DFT results

crystal & space group & system & experiment & functional & remark & result \\
\hline
Tl3PS4 (thallium tetrathiophosphate) & I-43m & - & - & r2SCAN & the crystal is unstable & energy release (−ΔE) on reactive uptake of O2 5.03 eV per molecule \\
KCo3O6 & C2/m & - & - & r2SCAN & - & cell volume per atom 12.9 Å³ per atom \\
BaNi2Ga2 & Cmcm & - & - & r²SCAN+rVV10 & - & net magnetization 0.00 Bohr magnetons per atom \\
AuP & Imma & - & - & r2SCAN & - & cell volume per atom 22.8 Å³ per atom \\
Cd2Pt2O7 & Fd-3m & compare: mixture & - & RPBE & - & V_0 (RPBE) 12.54 Å³ per atom; ΔE_f (RPBE) -0.562 eV per atom \\
Li2Ca2BN3 & P63/mmc & - & - & r2SCAN & - & formation energy -0.98 eV per atom \\
Rb2SmScSe4 & R-3m & - & - & r²SCAN+rVV10 & 4f moments left out & net magnetization 0.00 Bohr magnetons per atom \\
K2Cr2HAsO10 & P31 & - & - & HSE06 & - & computed energy gap 4.40 eV \\
TlBiO2 & P4mm & - & - & HSE06+D3 & - & cell volume per atom 18.8 Å³ per atom \\
LiMnAs & P4/nmm & - & ordered moment 3.72 μB (tetragonal, antiferromagnetic, for Mn, 1.6 K, neutron powder diffraction) & PBE & - & max. atomic moment 3.13 Bohr magnetons; saturation magnetic polarisation J_s 0.00 T; lowest energy among non-FM spin configurations, referenced to FM -117 meV per magnetic atom \\
spinel CuTi2S4 & - & - & - & LDA & - & formation energy -1.28 eV per atom \\
CoCrO4 (cobaltous chromate) & Cmcm & - & - & r2SCAN & - & computed energy gap 0.55 eV \\
SrRhF7 & P-1 & - & - & r2SCAN & - & formation energy -2.47 eV per atom \\
CuAlPN3 & P21 & - & - & r²SCANh & - & formation energy -0.75 eV per atom \\
AcCuSn & I41md & - & - & r2SCAN & - & net magnetization 0.00 Bohr magnetons per atom \\
Zr2IBr3 & P3m1 & gap: HSE06, wavelength: 589, thickness: 500 & - & r²SCAN+rVV10 with independent particles and HSE06's gap & - & variation of the optical absorption onset with polarisation 0.18 eV; absorption coefficient at 589 nm 34.59 per μm; photovoltaic efficiency limit for an absorber thickness of 500 nm 8.7 %; independent-particle electronic dielectric constant 9.68 \\
GaPO4 (gallium(III) phosphate) & F-43m & - & GaPO4 (P3121): band gap 7.1 eV & PBE & - & computed energy gap 4.18 eV \\
NbAuAl & Cmcm & - & - & r2SCAN & - & modulus of rigidity 88 GPa; elastic modulus (E) 227 GPa \\
Na3PSe4 (sodium tetraselenophosphate) & P-421c & gap: G0W0, wavelength: 365, thickness: 500 & - & r²SCAN with independent particles and G0W0's gap & - & variation of the optical absorption onset with polarisation 0.07 eV; absorption coefficient at 365 nm 0.07 per μm; photovoltaic efficiency limit for an absorber thickness of 500 nm 0.3 %; independent-particle electronic dielectric constant 4.46; V-number 20.4 \\
LuVB4 & P6/mmm & - & - & r2SCAN & - & net magnetization 0.00 Bohr magnetons per atom \\
SbSBrCl6 & Fmm2 & - & - & r²SCAN+D4 & - & formation energy -0.58 eV per atom \\
KMoF6 & P42/mcm & - & - & PBE & - & density ρ 2.90 g cm⁻³; energy above the lowest-energy combination of other phases -57 meV/atom; cohesive energy of the solid 4.45 eV per atom \\
Rb2Ba2Te3 & I213 & - & - & HSE06, on r²SCAN+rVV10's cells & - & dE_g/d(ln V) (HSE06) 0.46 eV; pressure coefficient of the HSE06 band gap -18.0 meV per GPa \\
Ta4Zn3 & P6/mmm & - & - & r2SCAN & - & density ρ 13.73 g cm⁻³; energy above the lowest-energy combination of other phases -6 meV/atom; cohesive energy of the solid 5.31 eV per atom; density of states at the Fermi level 0.37 per eV per atom \\